Calculated properties

compound & symmetry & case & experiment & functional & remark & result \\
\hline
Nb2SSeTe2 & P3m1 & (0001) plane strained biaxially by -0.5% & - & r2SCAN+rVV10 & - & a 3.530 Å; cell parameter along the c axis 26.81 Å; density 6.337 g/cc; avg. NN distance r_NN 2.622 Å; shortest Se–neighbor distance in the first coordination shell 2.584 Å; maximum first-shell Se–neighbour separation r_max 2.585 Å \\
CrSCl & Pmmn & +1% biaxial strain in the (001) plane, other dimensions held & - & DFT-HSE06 & - & calculated energy band gap 1.7 eV \\
Ta2SnO6 & C2/c & -1% uniaxial strain along [010] & - & DFT-r2SCAN & - & energy difference ΔE with respect to the unstrained lattice 0.624 meV atom⁻¹; tension-positive uniaxial stress -1.522 GPa \\
CrMnAs2 & Pmn2_1 & - & - & DFT-r2SCAN & - & calculated energy band gap 0.0 eV \\
In4Al3As6Sb & R3m & - & - & SOGGA & - & heat of formation -0.2 eV atom⁻¹ \\
Gd3TiO & P-4m2 & - & - & DFT-r2SCAN & doubtful & bulk modulus 71 GPa \\
lithium orthoniobate & I4/mmm & - & Li3NbO4 (C2/m): volume 9.48 Å³/atom (300 K, diffraction) & PET-OMat-S (machine-learned potential) & - & cell volume per atom 9 Å^3/atom \\
TiRuAl5 & P4/mmm & -3% biaxial strain in the (001) plane & - & DFT-HSE06 & - & calculated energy band gap 0.0 eV \\
NaLiHgTe2 & I-4m2 & - & - & DFT-HSE06 & - & calculated energy band gap 1.0 eV \\
Y2BiTe & R-3m & - & - & DFT-r2SCAN & - & calculated energy band gap 0.0 eV \\
magnesium silicide & Pnma & +0.8% [001] uniaxial strain & - & DFT-HSE06 & - & electronic DOS in a window of about ±0.4 eV centered on the Fermi energy 0.133 states/eV per atom \\
CrAu2 & I4/mmm & - & - & DFT-PBEsol & - & a 3.394 Å; cell parameter along the c axis 8.437 Å; density 15.24 g/cc; avg. NN distance r_NN 2.765 Å; shortest Au–neighbor distance in the first coordination shell 2.762 Å; maximum first-shell Au–neighbour separation r_max 2.837 Å \\
OsGaO4 & P21/c & +0.5% biaxial strain in the (100) plane & - & DFT-r2SCAN & - & maximum first-shell Os–neighbour separation r_max 1.990 Å; ε_zz (z normal to the (100) plane) -0.384 % \\
Sr2NiReO6 & Fm-3m & - & Sr2NiReO6 (I4/m): volume 12.17 Å³/atom (diffraction) & PET-OMat-S (machine-learned potential) & - & cell volume per atom 13 Å^3/atom \\
PtPd2NiGe4 & Pm & +4.5% [001] uniaxial strain & - & HSE12s & - & electronic DOS in a window of about ±0.2 eV centered on the Fermi energy 0.249 states/eV per atom \\
hcp Ar & P63/mmc & - & Ar (solid, Fm-3m): electron mass 0.5 m_e (from Wannier series of Xe impurity, impurity exciton spectra) & r2SCAN+D3(BJ) & - & average electron effective mass 0.57 m_0 \\